Calculated properties

## MgTaCo2 [Fm-3m, #225]
MACE-MPA-0 (machine-learned potential) results
average volume per atom: 13.8 Å3/atom

## Ir3Fe [Cmcm, #63], -1% biaxial strain in the (001) plane
DFT-PBEsol results
calculated band gap Eg: 0.00 eV

## rutile vanadium(IV) oxide [P42/mnm, #136]
PET-OMat-S (machine-learned potential) results
remark: doubtful: it relaxed to a cell whose proportions differ from the given one's by over 8%
average volume per atom: 10.3 Å3/atom
experiment: volume 9.77 Å³/atom (diffraction)

## ordered Mg0.5Zn0.5Sc2Se4 [F-43m, #216], -0.5% biaxial strain in the (001) plane
DFT-PBEsol results
calculated minimum direct band gap: 0.413 eV

## ordered CsCaAs0.25P0.25Sb0.5 [Aem2, #39]
DFT-r2SCAN results
ρ_calc: 3.592 g cm⁻³
average nearest-neighbour interatomic distance: 3.278 Å
unit-cell parameter a: 10.61 Å
unit-cell edge length b: 10.61 Å
c: 17.11 Å

## ordered In0.8Al0.2P0.6Sb0.4 [Imm2, #44], at 4 GPa
DFT-PBEsol results
remark: doubtful: the gap is so narrow that the bands may be inverted
direction-averaged hole mass mh (harmonic mean): 0.096 m_e

## C8H16N2O8S2 [P-1, #2], at 6 GPa
r2SCAN+D3(BJ) results
unit-cell parameter a: 5.058 Å
unit-cell edge length b: 5.954 Å
c: 9.569 Å
ρ_calc: 2.034 g cm⁻³
average nearest-neighbour interatomic distance: 1.139 Å
shortest center-to-vertex distance in the N coordination polyhedron: 1.023 Å
experiment: C8H16N2O8S2 (P-1): a = 5.275, b = 6.651, c = 10.44 Å (single crystal, 295 K, single-crystal X-ray diffraction, on the paper's own axes)

## NiAgIr6 [P4/mmm, #123], on the lattice of PtAgIr6
DFT-r2SCAN results
net magnetic moment μ: 0.55 Bohr magnetons per atom

## Ni3Cu2Zn3 [Immm, #71], -1.5% biaxial strain in the (001) plane
DFT-r2SCAN results
maximum distance from Ni to its first-shell neighbors: 2.942 Å
out-of-plane strain ε⊥ for the (001) orientation: 0.957 %

## HfPt2Se4Te2 [Cm, #8], -1% biaxial strain in the (001) plane
rev-vdW-DF2 results
DOS within ~0.2 eV of EF: 0.244 states/eV per atom
energy difference ΔE with respect to the unstrained lattice: 1.687 meV atom⁻¹
mean in-plane stress σ∥ (positive = tensile): -1.031 GPa

## La2NOCl [P3m1, #156]
DFT-HSE06 results
calculated minimum direct band gap: 3.562 eV

## MnCo2Al2Ga2 [Fmm2, #42]
PET-OMat-S (machine-learned potential) results
average volume per atom: 13.4 Å3/atom

## C22H15Cl2O6P [P1, #1]
DFT (LDA) results
remark: doubtful: it includes the strain energy of another functional's geometry
ΔEf: -0.33 eV per atom

## V4CoNi3Si4 [Pmm2, #25], at 6 GPa
DFT-HSE06 results
DOS within ~0.4 eV of EF: 0.298 states/eV per atom

## LiSc4Ir2 [R-3m]
DFT-PBEsol results
DOS within ~0.2 eV of EF: 0.880 states/eV per atom
Hill shear modulus: 29.57 GPa
polycrystalline Young's modulus (Hill): 81.20 GPa
elastic stiffness coefficient c11: 142.1 GPa
elastic stiffness coefficient c12: 85.88 GPa
elastic stiffness coefficient c13: 91.05 GPa

## ordered GaTe0.25Se0.25S0.5, isolated sheet, +0.75% uniaxial strain along a shortest lattice vector
DFT-PBEsol results
calculated minimum direct band gap: 1.530 eV

## NaLi2Rh3S6 [R-3, #148], -0.8% uniaxial strain along [0001]
DFT-HSE06 results
calculated minimum direct band gap: 2.134 eV
direction-averaged hole mass mh (harmonic mean): 1.443 m_e
energy difference ΔE with respect to the unstrained lattice: 0.281 meV atom⁻¹
applied uniaxial stress (σ > 0 for tension): -0.683 GPa

## C15 ZrZn2 [Fd-3m]
MS2 results
DOS within ~0.2 eV of EF: 1.254 states/eV per atom

## TaZr2Se4Te2 [P3m1]
r2SCAN+D3(BJ) results
calculated band gap Eg: 0.00 eV

## HgSc4P4Te [R3m]
MS0 results
calculated band gap Eg: 0.00 eV

## C10H4F3NO2S [P21/c, #14], at 6 GPa
r2SCAN+D3(BJ) results
maximum distance from F to its first-shell neighbors: 1.350 Å
relative volume variation: -19.38 %

## TaCuTe2 [P21/m, #11]
DFT-PBEsol results
average volume per atom: 21.5 Å3/atom

## ordered Sn0.25Ge0.75Se0.75Te0.25 [Amm2, #38]
DFT-r2SCAN results
remark: doubtful
CBM effective mass: 0.23 m_e

## Fe4CoNi15 [P4/mmm, #123], -2% uniaxial strain along [110]
DFT-PBEsol results
average volume per atom: 10.5 Å3/atom